First-principles data

LiAg2MnO3 in P42/mnm / PBE+U / computed gap between filled and empty bands at the mesh's k-points, which can be wider than the band gap (0 if under 0.1 eV): 0.29 eV
spinel titanium disulphide, at 6 GPa / DFT-PBE / lattice constant a: 9.494 Å / density: 3.477 g/cm³ / mean distance to the nearest neighbour: 2.400 Å / shortest distance from S to its first shell of neighbours: 2.400 Å / longest distance from S to its first shell of neighbours: 2.400 Å / change in volume: -9.619 %; vs observed: TiS2 (hexagonal, P-3m1) at ambient pressure: density = 3.22 g/cm³
L10 FePt in P4/mmm / WC / net moment: 1.7 μB/atom; vs observed: net moment = 1.7 μB/atom
1T-titanium(IV) selenide, +2% biaxial strain in the (0001) plane / r2SCAN+D3(BJ) / volume: 22 Å³/atom; vs observed: unstrained TiSe2 (P-3m1): volume = 21.60 Å³/atom (diffraction)
W3GaN in Pm-3m, -2.4% uniaxial strain along [001] / DFT-PBEsol / volume: 13 Å³/atom
cubic potassium hexachlorotellurate(IV), at 2 GPa / DFT-PBEsol / computed smallest direct gap: 2.549 eV
Mn3Sn in P63/mmc / DFT-PBE (remark: doubtful) / density of states within about 0.2 eV of the Fermi level: 0.865 states/eV per atom / spin polarisation near the Fermi level: 8.49 %
AsSbSeTe2 in Cm / PET-OMat-S (machine-learned potential) (remark: doubtful: it relaxed to a cell whose proportions differ from the given one's by over 8%; without LO-TO splitting) / top optical phonon: 210 cm-1
InGa3TeSe3 in P3m1 / r2SCAN+D4 / volume: 27 Å³/atom
Mg2GeSnO6 in Cc, +1.5% biaxial strain in the (100) plane, other dimensions held / hybrid DFT (HSE06) / computed band gap: 3.8 eV
CdGaS2Cl in P2/m / GW (G0W0@PBEsol) / computed smallest direct gap: 1.670 eV
Ga2TeSe in P-3m1 / PBE+D3(BJ) (remark: doubtful) / mean electron mass: 0.08 m_e
Fe3Co2Ni7 in Amm2, -1% uniaxial strain along [001] / DFT-PBEsol / lattice constant a: 3.485 Å / lattice constant b: 14.80 Å / lattice constant c: 4.898 Å / density: 9.151 g/cm³ / mean distance to the nearest neighbour: 2.443 Å / shortest distance from Fe to its first shell of neighbours: 2.440 Å
Cs2PtGe2 in P-3m1 / PET-OMAD-S (machine-learned potential) / volume: 44 Å³/atom
B2 cobalt monoaluminide / CHGNet 0.3.0 (machine-learned potential) (remark: without LO-TO splitting) / top optical phonon: 207 cm-1
Ti6BiSb in P-6m2 / SevenNet-l3i5 (machine-learned potential) / lowest optical phonon at the zone centre (negative if imaginary): 73.67 cm⁻¹
LaAsTe3 in P21/m, +3% uniaxial strain along [100], other dimensions held / MACE-MPA-0 (machine-learned potential) (remark: doubtful: it relaxed to a cell whose proportions differ from the given one's by over 8%) / energy relative to the unstrained cell: 6.764 meV/atom / uniaxial stress, positive in tension: 2.233 GPa
chalcopyrite magnesium silicon nitride, +3% uniaxial strain along [110] / TPSS / computed smallest direct gap: 3.777 eV; vs observed: MgSiN2 (Pna21): smallest direct gap = 6.35 eV (film, optical transmittance)
Mg2ZnO3 in P-3m1, +2% biaxial strain in the (0001) plane / rSCAN / computed smallest direct gap: 4.026 eV
CoAg in P2/m / EAM (force field) / shear modulus (Hill average): 49.46 GPa / Young's modulus (Hill average): 133.9 GPa / Poisson's ratio (Hill average): 0.354 / longitudinal speed of sound in a polycrystal: 4.750 km/s / transverse speed of sound in a polycrystal: 2.259 km/s / elastic Debye temperature: 311.8 K
Cu2ZnHfSe4 in I-4, -1% uniaxial strain along [001] / DFT-PBEsol / lattice constant a: 5.647 Å / lattice constant c: 11.23 Å / density: 6.371 g/cm³ / mean distance to the nearest neighbour: 2.420 Å / shortest distance from Se to its first shell of neighbours: 2.399 Å / longest distance from Se to its first shell of neighbours: 2.523 Å
4H-zinc monosulfide in P63mc, started as P63mc (form 2) / WC / volume: 19 Å³/atom; vs observed: volume = 19.81 Å³/atom (4-layer polytype, diffraction)
TaW3S4Se4 in P3m1 / PBE+D3(BJ) / energy of formation: -0.8 eV/atom
TiRuO4 in P-421m, -0.5% uniaxial strain along [001] / DFT-PBE / volume: 11 Å³/atom